Computed values

- HgGeF6 (R-3): r²SCAN second-order elastic constant C13 26.65 GPa, second-order elastic constant C33 59.84 GPa, second-order elastic constant C44 24.99 GPa, VRH Poisson's ratio 0.314, aggregate compressional wave velocity VP 2.858 km/s, transverse wave speed cT in a polycrystalline solid 1.487 km/s
- LiAgGa2S4 (I-4): GGA-PBEsol second-order elastic constant C13 49.41 GPa, second-order elastic constant C33 73.25 GPa, second-order elastic constant C44 31.23 GPa, VRH Poisson's ratio 0.328, aggregate compressional wave velocity VP 4.730 km/s, transverse wave speed cT in a polycrystalline solid 2.392 km/s
- PdAuNiSn (P3m1): GGA-PBEsol second-order elastic constant C13 95.81 GPa, second-order elastic constant C33 223.6 GPa, second-order elastic constant C44 30.35 GPa, direction-averaged Drude plasma frequency 4.758 eV, ωp (basal plane) 4.999 eV, Drude plasma energy ħω_p along the c axis 4.236 eV
- TiNbNi (I4mm): GGA-PBEsol second-order elastic constant C13 167.2 GPa, second-order elastic constant C33 219.0 GPa, second-order elastic constant C44 70.65 GPa, direction-averaged Drude plasma frequency 4.466 eV, ωp (basal plane) 4.426 eV, Drude plasma energy ħω_p along the c axis 4.543 eV
- ZnSc2Hf (P4/mmm): GGA-PBEsol second-order elastic constant C13 63.59 GPa, second-order elastic constant C33 110.3 GPa, second-order elastic constant C44 62.87 GPa, direction-averaged Drude plasma frequency 2.921 eV, ωp (basal plane) 3.193 eV, Drude plasma energy ħω_p along the c axis 2.281 eV
- Sn3Ge2S10 (P-3m1): r2SCAN+rVV10 second-order elastic constant C13 11.17 GPa, second-order elastic constant C33 28.90 GPa, second-order elastic constant C44 9.51 GPa, VRH Poisson's ratio 0.243
- Ca3AsBrCl2 (P4/mmm): GAM second-order elastic constant C13 14.66 GPa, second-order elastic constant C33 81.38 GPa, second-order elastic constant C44 19.38 GPa, VRH Poisson's ratio 0.227, aggregate compressional wave velocity VP 4.827 km/s, transverse wave speed cT in a polycrystalline solid 2.868 km/s
- AuSn (P-6m2): GGA-PBEsol second-order elastic constant C13 78.85 GPa, second-order elastic constant C33 103.1 GPa, second-order elastic constant C44 1.01 GPa, VRH Poisson's ratio 0.483; vs measured: AuSn (hexagonal, P63/mmc): Poisson's ratio = 0.3 (resonance)
- RbNa2TeF (P4/mmm): GGA-PBEsol second-order elastic constant C13 7.23 GPa, second-order elastic constant C33 66.27 GPa, second-order elastic constant C44 8.55 GPa, VRH Poisson's ratio 0.269, aggregate compressional wave velocity VP 3.507 km/s, transverse wave speed cT in a polycrystalline solid 1.973 km/s
- CuAl3As2Se2 (P-4m2): GGA-PBEsol second-order elastic constant C13 57.32 GPa, second-order elastic constant C33 100.6 GPa, second-order elastic constant C44 43.03 GPa, VRH Poisson's ratio 0.300, aggregate compressional wave velocity VP 5.249 km/s, transverse wave speed cT in a polycrystalline solid 2.804 km/s
- Sr4SSe3 (P4/mmm): GGA-PBEsol second-order elastic constant C13 15.56 GPa, second-order elastic constant C33 110.4 GPa, second-order elastic constant C44 22.43 GPa, VRH Poisson's ratio 0.234, aggregate compressional wave velocity VP 4.443 km/s, transverse wave speed cT in a polycrystalline solid 2.617 km/s
- Li2InAlSe4 (I-4): GGA-PBEsol second-order elastic constant C13 31.99 GPa, second-order elastic constant C33 49.85 GPa, second-order elastic constant C44 22.88 GPa, VRH Poisson's ratio 0.317, aggregate compressional wave velocity VP 3.734 km/s, transverse wave speed cT in a polycrystalline solid 1.933 km/s